[GGA-PBEsol] C8 Pb1 Si7 (P3m1): formation energy = 0.06 eV per atom
[GGA-PBE] N2 Sc1 Y1 (P4/mmm): formation energy = -1.75 eV per atom
[WC] Se8 Sn1 Ti3 (P-4) (remark: doubtful: it includes the strain energy of another functional's geometry): formation energy = -0.67 eV per atom
[r²SCAN] Ge1 Mg2 O6 Sn1 (R3) (remark: doubtful: it includes the strain energy of another functional's geometry): formation energy = -2.31 eV per atom
[optB88-vdW] Al1 C4 Si1 Ta6 (P-6m2): formation energy = -0.64 eV per atom
[MACE-MPA-0 (machine-learned potential)] Al2 N7 Sc5 (C2/m): formation energy = -1.68 eV per atom
[PBE+U] Co11 Eu1 Ti1 (Imm2): formation energy = -0.02 eV per atom
[GGA-PBE] Hf2 O8 Si1 Zr1 (Pmm2) (remark: doubtful: it includes the strain energy of another functional's geometry): formation energy = -2.99 eV per atom
[LDA] Fe4N (P-43m): formation energy = 0.02 eV per atom; vs experimental value: formation enthalpy -11.1 kJ/mol (cubic, 298 K)
[LDA] Co1 Mn1 Pt1 Ru1 (P4mm) (remark: not the ground state; doubtful: it includes the strain energy of another functional's geometry): formation energy = 0.15 eV per atom
[GGA-PBEsol] Ag1 Mg2 Sn2 (I4_1/amd): formation energy = -0.12 eV per atom
[PET-OMat-S (machine-learned potential)] Ge2 S2 Sb2 Te3 (Cm): formation energy = -0.08 eV per atom
[SevenNet-l3i5 (machine-learned potential)] PtCoNi6 (P4/mmm): formation energy = -0.02 eV per atom
[PBE+D3] Cd3 Hg3 S1 Se5 (P3m1): formation energy = -0.39 eV per atom
[GGA-PBE] Mo1 N2 Ta1 (Imm2): formation energy = -0.76 eV per atom
[GGA-PBEsol] B1 W2 (I4/mcm): formation energy = -0.30 eV per atom; vs experimental value: formation enthalpy -65.3 kJ/mol (tetragonal C16 CuAl2-type, 298 K)
[r²SCAN] I2 Mo1 P2 W1 (P-6m2) (remark: doubtful: it includes the strain energy of another functional's geometry): formation energy = 0.24 eV per atom
[GGA-PBE] Ca2TiNbO6 (P4/mmm): formation energy = -2.96 eV per atom
[r²SCAN] N1 V4 (Pm-3m) (remark: doubtful: it includes the strain energy of another functional's geometry): formation energy = -0.53 eV per atom
[PBE+D3(BJ)] Cd2 Cl3 P3 Ti2 (C2/m): formation energy = -0.65 eV per atom
[r²SCAN] Ba1 O6 Ta3 (R3m): formation energy = -2.37 eV per atom
[GGA-PBEsol] Ni1 Pt3 Si4 (P2_1/m): formation energy = -0.70 eV per atom
[GGA-PBE] Ag1 In1 Ni1 (P3m1) (remark: doubtful: it includes the strain energy of another functional's geometry): formation energy = 0.04 eV per atom
[GGA-PBEsol] rocksalt ScN (Fm-3m): formation energy = -2.38 eV per atom; vs experimental value: formation enthalpy -67.5 kcal/mol
[GGA-PBEsol] Ag1 Cl2 Na1 (P-3m1): formation energy = -1.12 eV per atom
[GGA-PBE] Co2 Fe3 Mn1 (P-3m1): formation energy = 0.03 eV per atom
[GGA-PBE] Hf1 Nb1 O6 Sr2 (P4/mmm): formation energy = -3.03 eV per atom
[MACE-MPA-0+D3(BJ) (machine-learned potential)] ordered AlP0.875As0.125 (Cm): formation energy = -0.57 eV per atom
[GGA-PBE] Hf1 O4 Si1 (F222): formation energy = -3.05 eV per atom; vs experimental value: Hf1 O4 Si1 (I41/amd): formation enthalpy -2050 kJ/mol (powder, 298 K, drop solution calorimetry)
[MACE-MPA-0 (machine-learned potential)] Ba1 Bi1 In1 Se6 Sr1 (F-43m): formation energy = -0.73 eV per atom
[MACE-MPA-0+D3(BJ) (machine-learned potential)] Ga2 In2 Se3 Te1 (P3m1): formation energy = -0.46 eV per atom
[LDA] ordered TlCl0.5Br0.5 (P4/mmm): formation energy = -1.07 eV per atom